Computed values

formula	space group	system	expt.	method	remark	highest zone-center phonon [cm-1]
BN	F-43m	at 4.5 GPa	BN (zinc blende (cubic), F-43m) at ambient pressure: highest zone-centre phonon 1056 cm⁻¹ (Raman scattering)	r²SCAN+D3(BJ)	without LO-TO splitting	1067
NbSnO4	Cmmm	-	-	SevenNet-0 (machine-learned potential)	without LO-TO splitting	653
cubic HfO3Pb	-	-	-	PBE	without LO-TO splitting	546
N6TaW5	Pm	-	-	PET-OMat-S (machine-learned potential)	without LO-TO splitting	586
c-O2Zr	-	-	O2Zr (monoclinic, P21/c): highest zone-centre phonon 753 cm⁻¹ (powder, Raman spectroscopy)	PBEsol	without LO-TO splitting	581
Hf2Pd	Fm-3m	-	-	rev-vdW-DF2	without LO-TO splitting	150
BF4InS	F-43m	-	-	PBEsol	doubtful; without LO-TO splitting	1026
CdHgTe2	P3m1	-	-	MACE-MPA-0+D3(BJ) (machine-learned potential)	without LO-TO splitting	137
CdO2Zn	P-4m2	ε_[100] = +0.75%, uniaxial	-	PBEsol	without LO-TO splitting	492
GeO6Si2	C2	ε_[100] = +2%, uniaxial	-	PBE	without LO-TO splitting	1083
L12 AgAu3	Pm-3m	-	-	r2SCAN	without LO-TO splitting	150
Ge3N8Si2Sn	Pm	-	-	PBE	without LO-TO splitting	1001
BaO6SrTi2	P4mm	-	-	PBEsol	without LO-TO splitting	753
SiC2	P-3m1	-0.5% biaxial strain in the (0001) plane	-	PBEsol	doubtful; without LO-TO splitting	1175
Fe2Mn	P-3m1	biaxial ε_∥ = -4.5%, (0001) plane	-	PET-OMat-S (machine-learned potential)	without LO-TO splitting	278
CdSeTeZn	Pmm2	biaxial ε_∥ = +1%, (001) plane	-	LDA	without LO-TO splitting	192
AsIn2P	Pm	-	-	PET-OMat-S (machine-learned potential)	without LO-TO splitting	303
hexagonal-diamond Ge	P63/mmc	-	highest zone-centre phonon 299 cm⁻¹ (4-layer polytype, powder, Raman)	GFN1-xTB (tight binding)	without LO-TO splitting	232
Mg2ZrGeO6	R3	-	-	MACE-MPA-0 (machine-learned potential)	without LO-TO splitting	653
CdPb4Se3Te2	Cm	-	-	PET-OMAD-S (machine-learned potential)	without LO-TO splitting	146
FeNi2Pd	P4/mmm	-	-	PET-OMat-S (machine-learned potential)	without LO-TO splitting	253
HgS2Zn	R3m	-	-	PET-MAD-S 1.6+D3(BJ) (machine-learned potential)	without LO-TO splitting	329
Ba2O6SnZr	P4/mmm	-	-	MACE-MPA-0 (machine-learned potential)	without LO-TO splitting	662
AlBi2O6Ti	R3	-	-	MACE-MPA-0 (machine-learned potential)	without LO-TO splitting	594